First-principles data

In the lab, unstrained FeCr2S4 (Fd-3m) shows a volume of 17.83 Å³/atom (diffraction). With PET-OMat-S (machine-learned potential), we obtain for FeCr2S4 (space group Fd-3m) (+1% uniaxial strain along [001]) a V/N of 17.8 A^3/atom.